Calculated properties

alpha-NaS [P6̄2m], +3% strain applied along the [112̄0] axis by PET-MAD-S 1.6 (machine-learned potential) → energy difference ΔE with respect to the unstrained lattice 2.831 meV per atom, uniaxial tensile stress (negative in compression) 1.385 GPa
GeSiO₄ [Cmmm] by revTPSS (remark: doubtful: it includes the strain energy of another functional's geometry) → energy relative to the P4̄21m ordering 4.314 meV per atom
CuCo3 [R-3m] by AM05 (remark: doubtful: it includes the strain energy of another functional's geometry) → formation enthalpy 0.09 eV per atom
tetragonal BaO2 [I4/mmm], +1.8% shear strain between [001] and [100] by PBE → electron effective mass m* 0.59 mₑ
MoAlC₂ [R3̄m], P = 9 GPa by PBE → near-Fermi-level density of states (DOS, window half-width ≈ 0.2 eV) 0.378 states/eV per atom, mean Fermi velocity ⟨vF⟩ 4.787 10⁵ m/s
Ni₆PtFe [P4/mmm] by r2SCAN → calculated Eg 0.00 eV
Al₂SeS [P6̄m2], +1.5% (0001) biaxial strain by r²SCAN+D4 → directional harmonic mean hole mass ⟨1/mh*⟩⁻¹ 0.531 mₑ
BN [P6₃/mmc], +1.2% (0001) biaxial strain by optB88-vdW → energy difference ΔE with respect to the unstrained lattice 8.275 meV per atom, mean in-plane stress σ∥ (positive = tensile) 11.99 GPa
MoTiK₂S₆ [P4/mmm], P = 6 GPa by PBE → near-Fermi-level density of states (DOS, window half-width ≈ 0.2 eV) 0.498 states/eV per atom
Bi₃Mn₄As [P6̄m2] by PBE → net magnetization 1.71 μB/atom
Ti₂LaSbO₆ [Cm], P = 8 GPa by AM05 → calculated Eg 0.00 eV
CuRhCo₆Ta₄ [Cm], P = 4.5 GPa by PBEsol → atomic volume 12.5 Å3/atom
Al₂Nb [I4/mmm], P = 9 GPa by PBEsol → a-axis length 3.029 Å, lattice parameter c 9.927 Å, ρ 5.356 g cm⁻³, mean nearest-neighbour (NN) spacing 2.674 Å
Al₃Pt₂Gd [P6/mmm] by PBE+U → a-axis length 9.438 Å, lattice parameter c 4.223 Å
SnInCu₆ [P4/mmm] by PBE → atomic volume 14.5 Å3/atom
AlScN₂ [P4/mmm], +3% biaxial strain in (100), no Poisson relaxation by GW (G0W0@PBE) → calculated minimum direct energy gap 1.706 eV
ZrPtSi [F-43m], -1.5% biaxial strain in the (001) plane by GW (G0W0@LDA) → calculated minimum direct energy gap 2.452 eV
Mg2Mn3AlSe8 [R-3m], +2% biaxial strain in the (11-20) plane by PBEsol → atomic volume 22.3 Å3/atom
MnTe [Cmcm], -2.4% strain applied along the [010] axis by MACE-MPA-0 (machine-learned potential) (remark: doubtful: it relaxed to a cell whose proportions differ from the given one's by over 8%) → atomic volume 23.8 Å3/atom; vs experiment: unstrained MnTe (P63/mmc): volume 26.62 Å³/atom (diffraction)
CdHgPCl [Pmm2], -1.2% biaxial strain in the (010) plane by PBEsol+D3 → electron effective mass m* 0.17 mₑ
AlCuCo [P3m1] by PET-OMat-S (machine-learned potential) → atomic volume 12.4 Å3/atom
NaHSO₄ [P2₁/c] by PBE → electron effective mass m* 0.56 mₑ
BiLiO₃ [R3̄c], -3% biaxial strain in (0001), no Poisson relaxation by PBEsol (remark: doubtful) → directional harmonic mean hole mass ⟨1/mh*⟩⁻¹ 2.636 mₑ
β-SiBr₄ by LDA → electron effective mass m* 0.66 mₑ
θ-TaN [P6̄m2] by SevenNet-l3i5 (machine-learned potential) → atomic volume 11.0 Å3/atom; vs experiment: volume 10.78 Å³/atom (diffraction)
Ni₃Pd₂Co [Amm2], -2.4% (001) biaxial strain by PBE → net magnetization 0.73 μB/atom
MoSnSe₄ [P3m1], P = 4 GPa by rev-vdW-DF2 → atomic volume 21.5 Å3/atom
double perovskite LiSr2ReO6 [Fm-3m], +1% uniaxial strain along [111] by r2SCAN → electron effective mass m* 0.98 mₑ
ZnCa₃O₄ [Pm3̄m] by rigid-ion Morse (force field) → K0 125 GPa
AlInSb₂ [P3m1], -1.5% (0001) biaxial strain by WC → directional harmonic mean hole mass ⟨1/mh*⟩⁻¹ 0.100 mₑ
SiAl₂ [I4/mmm] by PBE (remark: doubtful) → mean Fermi velocity ⟨vF⟩ 12.30 10⁵ m/s
CoIrAgCu [P3m1], on the lattice of RuIrAgCu by PBE → mean nearest-neighbour (NN) spacing 2.618 Å, mean Co-site bond distance (CN = 12) 2.661 Å